| compound | symmetry | case | theory | remark | result | lab value |
|---|---|---|---|---|---|---|
| c-boron phosphide | - | - | DFT (LDA) | - | G_VRH 168.2 GPa; aggregate Young's modulus Y (VRH) 382.2 GPa; C11 357.1 GPa; C12 84.19 GPa; C44 193.4 GPa; Poisson's ratio (Voigt–Reuss–Hill average) 0.136 | shear modulus = 136 GPa, Young's modulus = 324 GPa, C11 = 315 GPa (293 K), C12 = 83 GPa (single crystal, picosecond interferometry at room temperature), C44 = 190 GPa (single crystal, picosecond interferometry at room temperature), Poisson's ratio = 0.19 |
| Na4BrCl3 | Pm-3m | - | PET-OMAD-S (machine-learned potential) | - | G_VRH 14.54 GPa; aggregate Young's modulus Y (VRH) 36.36 GPa; maximum phonon frequency at Γ (simulation cell) 195.0 cm-1; NaCl–NaBr mixing energy (Fm-3m endmembers as reference) 8.963 meV/atom; Poisson's ratio (Voigt–Reuss–Hill average) 0.250; longitudinal sound velocity vl (polycrystalline) 4.184 km/s | - |
| zinc blende ZnSe | - | - | DFT-PBEsol | - | G_VRH 29.07 GPa; aggregate Young's modulus Y (VRH) 75.97 GPa; C11 89.87 GPa; C12 53.30 GPa; C44 39.67 GPa; Poisson's ratio (Voigt–Reuss–Hill average) 0.307 | shear modulus = 29.1 GPa, Young's modulus = 70 GPa (CVD material), C11 = 82.8 GPa, C12 = 50.6 GPa (zinc blende), C44 = 39.4 GPa (zincblende, Brillouin scattering), Poisson's ratio = 0.28 (sphalerite, CVD material) |
| SrCa2NBi | P4/mmm | - | PET-OMAD-S (machine-learned potential) | - | G_VRH 44.95 GPa; aggregate Young's modulus Y (VRH) 104.9 GPa; maximum phonon frequency at Γ (simulation cell) 405.5 cm-1; Poisson's ratio (Voigt–Reuss–Hill average) 0.167; longitudinal sound velocity vl (polycrystalline) 4.597 km/s; shear sound speed (polycrystalline) 2.908 km/s | - |
| CdAlGaS4 | I-4 | - | PET-OMAD-S (machine-learned potential) | - | G_VRH 23.22 GPa; aggregate Young's modulus Y (VRH) 58.62 GPa; C11 62.90 GPa; C12 29.04 GPa; C13 32.77 GPa; C33 55.24 GPa | - |
| rock salt sodium fluoride | - | - | PET-OMAD-S (machine-learned potential) | - | G_VRH 31.29 GPa; aggregate Young's modulus Y (VRH) 76.54 GPa; C11 97.93 GPa; C12 20.11 GPa; C44 27.04 GPa; Poisson's ratio (Voigt–Reuss–Hill average) 0.223 | shear modulus = 31 GPa (cubic, polycrystal, 293 K), Young's modulus = 76 GPa, C11 = 97 GPa (NaCl type, single crystal, 300 K), C12 = 23.8 GPa (cubic, single crystal), C44 = 28.1 GPa (cubic, single crystal, 298 K), Poisson's ratio = 0.24 (single crystal, 300 K, isotropic average of handbook single-crystal elastic constants) |
| GeSiC2 | P-4m2 | - | DFT-PBEsol | - | G_VRH 167.3 GPa; aggregate Young's modulus Y (VRH) 394.2 GPa; C11 461.1 GPa; C12 26.78 GPa; C13 127.4 GPa | - |
| delafossite copper indium oxide | - | - | PET-OMAD-S (machine-learned potential) | - | G_VRH 32.18 GPa; aggregate Young's modulus Y (VRH) 89.30 GPa; maximum phonon frequency at Γ (simulation cell) 651.1 cm-1; Poisson's ratio (Voigt–Reuss–Hill average) 0.387; longitudinal sound velocity vl (polycrystalline) 5.232 km/s; shear sound speed (polycrystalline) 2.243 km/s | - |
| RbLaO2 | R-3m | - | DFT-PBEsol | - | G_VRH 36.73 GPa; aggregate Young's modulus Y (VRH) 94.15 GPa; C11 158.2 GPa; C12 57.14 GPa; C13 33.76 GPa | - |
| NiAgIr2 | P4/mmm | - | PET-OMat-S (machine-learned potential) | - | G_VRH 79.90 GPa; aggregate Young's modulus Y (VRH) 213.9 GPa; C11 323.7 GPa; C12 196.6 GPa; C13 180.3 GPa; C33 251.6 GPa | - |
| antifluorite sodium sulphide | - | - | DFT-PBE | - | G_VRH 17.95 GPa; aggregate Young's modulus Y (VRH) 44.37 GPa; C11 53.46 GPa; C12 15.30 GPa; C44 17.23 GPa; maximum phonon frequency at Γ (simulation cell) 239.4 cm-1 | C11 = 81.4 GPa (antifluorite), C12 = 33.4 GPa (antifluorite), C44 = 21.3 GPa (antifluorite) |
| Al2PAs | P3m1 | - | DFT-PBEsol | - | G_VRH 40.91 GPa; aggregate Young's modulus Y (VRH) 104.7 GPa; C11 139.8 GPa; C12 55.61 GPa; C13 40.77 GPa | - |
| TaP | I41md | at 8 GPa | DFT-PBEsol | - | G_VRH 129.6 GPa; aggregate Young's modulus Y (VRH) 331.9 GPa; C11 413.3 GPa; C12 216.8 GPa; C13 175.2 GPa; C33 333.2 GPa | - |
| AuAg2In | P-3m1 | - | PET-MAD-S 1.6 (machine-learned potential) | - | G_VRH 21.62 GPa; aggregate Young's modulus Y (VRH) 59.69 GPa; C11 100.3 GPa; C12 67.49 GPa; C13 72.19 GPa; C33 137.2 GPa | - |
| Al4P3As | P-4m2 | - | PET-OMAD-S (machine-learned potential) | - | G_VRH 40.83 GPa; aggregate Young's modulus Y (VRH) 104.5 GPa; C11 141.9 GPa; C12 34.68 GPa; C13 60.42 GPa; C33 115.0 GPa | - |
| SrMg2As2 | P-3m1 | - | DFT-PBEsol | - | G_VRH 37.45 GPa; aggregate Young's modulus Y (VRH) 90.27 GPa; C11 101.9 GPa; C12 30.95 GPa; C13 26.46 GPa | - |
| zinc blende gallium antimonide | F-43m | -2.4% isotropic strain within the (001) plane | DFT-PBEsol | - | G_VRH 31.06 GPa; aggregate Young's modulus Y (VRH) 79.20 GPa; strain energy 9.432 meV/atom; ⟨σ∥⟩ (tension positive) -2.217 GPa; Poisson's ratio (Voigt–Reuss–Hill average) 0.275; longitudinal sound velocity vl (polycrystalline) 4.180 km/s | unstrained GaSb (F-43m): shear modulus = 34 GPa (polycrystal, 298 K), longitudinal speed of sound = 4.3 km/s; unstrained GaSb (cubic, F-43m): Young's modulus = 76 GPa (298 K); unstrained GaSb (sphalerite, F-43m): Poisson's ratio = 0.3 |
| fcc aluminum | - | - | DFT-PBE | doubtful | G_VRH 28.08 GPa; aggregate Young's modulus Y (VRH) 75.27 GPa; Poisson's ratio (Voigt–Reuss–Hill average) 0.340; longitudinal sound velocity vl (polycrystalline) 6.530 km/s; shear sound speed (polycrystalline) 3.212 km/s; Debye temperature ΘD from the average sound velocity 422.1 K | shear modulus = 25 GPa, Young's modulus = 71 GPa (in tension), Poisson's ratio = 0.33 (fcc), longitudinal speed of sound = 6.42 km/s (approximate), transverse speed of sound = 3.04 km/s (298 K), Debye temperature = 428 K (referred to 0 K) |
| rock salt thallium(I) bromide | - | - | DFT-PBEsol | - | G_VRH 7.42 GPa; aggregate Young's modulus Y (VRH) 19.95 GPa; C11 49.98 GPa; C12 7.12 GPa; C44 2.95 GPa | TlBr (CsCl type, Pm-3m): shear modulus = 8.96 GPa (single crystal, 298 K, Hill average of single-crystal constants, ultrasonic pulse); TlBr (Pm-3m): Young's modulus = 23 GPa |
| Y4As3P | Pm-3m | - | DFT (LDA) | - | G_VRH 59.85 GPa; aggregate Young's modulus Y (VRH) 147.1 GPa; maximum phonon frequency at Γ (simulation cell) 246.0 cm-1; YAs–YP mixing energy (Fm-3m endmembers as reference) 6.886 meV/atom; Poisson's ratio (Voigt–Reuss–Hill average) 0.229; longitudinal sound velocity vl (polycrystalline) 5.522 km/s | - |
| CaMg2Bi2 | P-3m1 | - | PET-OMAD-S (machine-learned potential) | - | G_VRH 23.87 GPa; aggregate Young's modulus Y (VRH) 58.47 GPa; C11 68.32 GPa; C12 22.65 GPa; C13 19.00 GPa; C33 61.59 GPa | - |
| chalcopyrite copper gallium diselenide | I-42d | - | DFT-PBEsol | - | G_VRH 30.75 GPa; aggregate Young's modulus Y (VRH) 80.55 GPa; C11 96.36 GPa; C12 57.89 GPa; C13 57.84 GPa; C33 95.63 GPa | - |
| InAl2P2As | P3m1 | - | PET-OMat-S (machine-learned potential) | - | G_VRH 37.63 GPa; aggregate Young's modulus Y (VRH) 95.45 GPa; C11 124.6 GPa; C12 43.97 GPa; C13 35.91 GPa; C33 136.7 GPa | - |
| NaMgAs | P4/nmm | - | DFT-PBEsol | - | G_VRH 21.19 GPa; aggregate Young's modulus Y (VRH) 52.98 GPa; C11 78.84 GPa; C12 6.73 GPa; C13 20.12 GPa; C33 66.49 GPa | - |
| sodium azide | R-3m | - | PET-OMat-S (machine-learned potential) | - | G_VRH 7.97 GPa; aggregate Young's modulus Y (VRH) 21.57 GPa; C11 33.70 GPa; C12 8.16 GPa; C13 19.25 GPa; C33 90.80 GPa | - |
| In2AlP2As | I-4m2 | - | PET-OMAD-S (machine-learned potential) | - | G_VRH 30.61 GPa; aggregate Young's modulus Y (VRH) 79.60 GPa; C11 115.4 GPa; C12 31.54 GPa; C13 52.73 GPa; C33 92.29 GPa | - |
| cubic magnesium germanide | - | - | DFT-PBE | - | G_VRH 41.60 GPa; aggregate Young's modulus Y (VRH) 97.78 GPa; C11 107.1 GPa; C12 21.70 GPa; C44 40.89 GPa | shear modulus = 46.9 GPa (single crystal, isotropic average of measured single-crystal elastic constants), C11 = 117.9 GPa (sound velocities), C12 = 23 GPa (sound velocities), C44 = 46.5 GPa |
| half-Heusler TiNiSi | - | - | PET-OMat-S (machine-learned potential) | - | G_VRH 90.33 GPa; aggregate Young's modulus Y (VRH) 222.8 GPa; C11 256.9 GPa; C12 80.48 GPa; C44 91.76 GPa; Poisson's ratio (Voigt–Reuss–Hill average) 0.233 | - |
| O3-NaCoO2 | R-3m | - | PET-OMAD-S (machine-learned potential) | - | G_VRH 84.86 GPa; aggregate Young's modulus Y (VRH) 214.6 GPa; C11 311.7 GPa; C12 95.74 GPa; C13 90.43 GPa; C33 213.4 GPa | - |
| w-boron nitride | - | - | rev-vdW-DF2 | - | G_VRH 384.2 GPa; aggregate Young's modulus Y (VRH) 859.3 GPa; relative energy vs. the sphalerite-type polymorph 19.01 meV/atom; Poisson's ratio (Voigt–Reuss–Hill average) 0.118; calculated Vickers hardness (empirical relation) 58.02 GPa | Knoop hardness = 33.3 GPa (Knoop microhardness); BN (F-43m): Poisson's ratio = 0.12 (single crystal, dense-aggregate value from single-crystal elastic constants); BN (cubic, F-43m): shear modulus = 409 GPa; BN (α, P63/mmc): Young's modulus = 84.83 GPa (ceramic, 298 K, hot-pressed, parallel to pressing direction) |
| SnN3 | R-3m | - | DFT (r2SCAN) | - | G_VRH 55.16 GPa; aggregate Young's modulus Y (VRH) 142.4 GPa; C11 197.8 GPa; C12 105.8 GPa; C13 50.44 GPa; C33 215.0 GPa | - |
| Al3InSb4 | P-43m | - | DFT-PBEsol | - | G_VRH 26.34 GPa; aggregate Young's modulus Y (VRH) 67.40 GPa; maximum phonon frequency at Γ (simulation cell) 319.9 cm-1; AlSb–InSb mixing energy (F-43m endmembers as reference) 5.542 meV/atom; Poisson's ratio (Voigt–Reuss–Hill average) 0.280; calculated Vickers hardness (empirical relation) 3.977 GPa | - |